Task: estimate the DFT-r2SCAN result for orthorhombic BiAu5Ba6 in No. 71.
Answer: plasma frequency ω_p 2.81 eV, Fermi velocity v_F (rms) 3.71 ×10⁵ m/s, product of electrical resistivity ρ and carrier mean free path λ 25.2 ×10⁻¹⁶ Ω m², lowest free-carrier plasma energy 2.42 eV, maximum Drude plasma frequency 3.03 eV and resistivity × MFP along the best axis 21.8 ×10⁻¹⁶ Ω m²

Q: What does DFT-r2SCAN give for monoclinic NbZr2HfN4 in No. 10?
A: The plasma frequency ω_p is 7.06 eV, the Fermi velocity v_F (rms) is 7.79 ×10⁵ m/s, the product of electrical resistivity ρ and carrier mean free path λ is 8.06 ×10⁻¹⁶ Ω m², the lowest free-carrier plasma energy is 6.02 eV, the maximum Drude plasma frequency is 7.95 eV and the resistivity × MFP along the best axis is 6.63 ×10⁻¹⁶ Ω m².

Q: What does DFT-r2SCAN give for hexagonal WScB4 in No. 191?
A: The plasma frequency ω_p is 6.04 eV, the Fermi velocity v_F (rms) is 6.95 ×10⁵ m/s, the product of electrical resistivity ρ and carrier mean free path λ is 9.95 ×10⁻¹⁶ Ω m², the lowest free-carrier plasma energy is 5.36 eV, the maximum Drude plasma frequency is 6.35 eV and the resistivity × MFP along the best axis is 9.17 ×10⁻¹⁶ Ω m².

Task: estimate the DFT-r2SCAN result for orthorhombic Sc5Ge2Sb2 in No. 64.
Answer: plasma frequency ω_p 1.62 eV, Fermi velocity v_F (rms) 1.65 ×10⁵ m/s, product of electrical resistivity ρ and carrier mean free path λ 33.8 ×10⁻¹⁶ Ω m², lowest free-carrier plasma energy 1.30 eV, maximum Drude plasma frequency 1.79 eV and resistivity × MFP along the best axis 30.0 ×10⁻¹⁶ Ω m²

Task: estimate the DFT-r2SCAN result for rhombohedral Ga4Pd2NiCa in No. 166.
Answer: plasma frequency ω_p 5.49 eV, Fermi velocity v_F (rms) 7.69 ×10⁵ m/s, product of electrical resistivity ρ and carrier mean free path λ 13.3 ×10⁻¹⁶ Ω m², lowest free-carrier plasma energy 3.04 eV, maximum Drude plasma frequency 6.37 eV and resistivity × MFP along the best axis 10.1 ×10⁻¹⁶ Ω m²

Experimentally, FeSn (P6/mmm) has a plasma energy of 1.62 eV (in the basal plane, by optical reflectivity, on a single crystal).
Task: estimate the DFT-r2SCAN result for orthorhombic FeSn (iron monostannide) in No. 51.
Answer: plasma frequency ω_p 5.07 eV, Fermi velocity v_F (rms) 6.11 ×10⁵ m/s, product of electrical resistivity ρ and carrier mean free path λ 13.4 ×10⁻¹⁶ Ω m², lowest free-carrier plasma energy 4.25 eV, maximum Drude plasma frequency 5.51 eV and resistivity × MFP along the best axis 11.9 ×10⁻¹⁶ Ω m²

Q: What does DFT-r2SCAN give for tetragonal AgYAs2 in No. 129?
A: The plasma frequency ω_p is 5.04 eV, the Fermi velocity v_F (rms) is 10.5 ×10⁵ m/s, the product of electrical resistivity ρ and carrier mean free path λ is 22.9 ×10⁻¹⁶ Ω m², the lowest free-carrier plasma energy is 1.11 eV, the maximum Drude plasma frequency is 6.12 eV and the resistivity × MFP along the best axis is 15.7 ×10⁻¹⁶ Ω m².

Q: What does DFT-r2SCAN give for monoclinic MoV4Ti in No. 11?
A: The plasma frequency ω_p is 3.03 eV, the Fermi velocity v_F (rms) is 2.69 ×10⁵ m/s, the product of electrical resistivity ρ and carrier mean free path λ is 16.0 ×10⁻¹⁶ Ω m², the lowest free-carrier plasma energy is 2.35 eV, the maximum Drude plasma frequency is 3.72 eV and the resistivity × MFP along the best axis is 10.1 ×10⁻¹⁶ Ω m².

Q: What does DFT-r2SCAN give for Ca2Rh5AgSi2 in P4/mbm?
A: The plasma frequency ω_p is 3.92 eV, the Fermi velocity v_F (rms) is 4.52 ×10⁵ m/s, the product of electrical resistivity ρ and carrier mean free path λ is 15.6 ×10⁻¹⁶ Ω m², the lowest free-carrier plasma energy is 2.85 eV, the maximum Drude plasma frequency is 5.45 eV and the resistivity × MFP along the best axis is 8.49 ×10⁻¹⁶ Ω m².

Q: What does DFT-r2SCAN give for monoclinic TaHf2C2 in No. 15?
A: The plasma frequency ω_p is 3.87 eV, the Fermi velocity v_F (rms) is 5.12 ×10⁵ m/s, the product of electrical resistivity ρ and carrier mean free path λ is 17.5 ×10⁻¹⁶ Ω m², the lowest free-carrier plasma energy is 3.21 eV, the maximum Drude plasma frequency is 4.52 eV and the resistivity × MFP along the best axis is 13.1 ×10⁻¹⁶ Ω m².

Q: What does DFT-r2SCAN give for Sc2NiAs in Amm2?
A: The plasma frequency ω_p is 3.02 eV, the Fermi velocity v_F (rms) is 3.75 ×10⁵ m/s, the product of electrical resistivity ρ and carrier mean free path λ is 21.3 ×10⁻¹⁶ Ω m², the lowest free-carrier plasma energy is 2.07 eV, the maximum Drude plasma frequency is 4.12 eV and the resistivity × MFP along the best axis is 12.4 ×10⁻¹⁶ Ω m².

Task: estimate the DFT-r2SCAN result for orthorhombic AuNi2Ca2 in No. 71.
Answer: plasma frequency ω_p 3.84 eV, Fermi velocity v_F (rms) 4.87 ×10⁵ m/s, product of electrical resistivity ρ and carrier mean free path λ 17.1 ×10⁻¹⁶ Ω m², lowest free-carrier plasma energy 3.48 eV, maximum Drude plasma frequency 4.11 eV and resistivity × MFP along the best axis 14.7 ×10⁻¹⁶ Ω m²

Task: estimate the DFT-r2SCAN result for tetragonal Rh2YSi2 in No. 139.
Answer: plasma frequency ω_p 4.33 eV, Fermi velocity v_F (rms) 5.09 ×10⁵ m/s, product of electrical resistivity ρ and carrier mean free path λ 15.3 ×10⁻¹⁶ Ω m², lowest free-carrier plasma energy 3.76 eV, maximum Drude plasma frequency 5.28 eV and resistivity × MFP along the best axis 10.9 ×10⁻¹⁶ Ω m²

Q: What does DFT-r2SCAN give for cubic InNbTi6 in No. 200?
A: The plasma frequency ω_p is 2.34 eV, the Fermi velocity v_F (rms) is 1.87 ×10⁵ m/s and the product of electrical resistivity ρ and carrier mean free path λ is 17.7 ×10⁻¹⁶ Ω m².

Q: What does r2SCAN+rVV10 give for tetragonal BiSn2Ca in No. 123?
A: The plasma frequency ω_p is 7.29 eV, the Fermi velocity v_F (rms) is 10.3 ×10⁵ m/s, the product of electrical resistivity ρ and carrier mean free path λ is 10.3 ×10⁻¹⁶ Ω m², the lowest free-carrier plasma energy is 6.70 eV, the maximum Drude plasma frequency is 8.35 eV and the resistivity × MFP along the best axis is 8.29 ×10⁻¹⁶ Ω m².

Task: estimate the DFT-r2SCAN result for Sc2Rh3Al9 in C2/c.
Answer: plasma frequency ω_p 3.24 eV, Fermi velocity v_F (rms) 4.36 ×10⁵ m/s, product of electrical resistivity ρ and carrier mean free path λ 21.8 ×10⁻¹⁶ Ω m², lowest free-carrier plasma energy 2.28 eV, maximum Drude plasma frequency 3.72 eV and resistivity × MFP along the best axis 17.4 ×10⁻¹⁶ Ω m²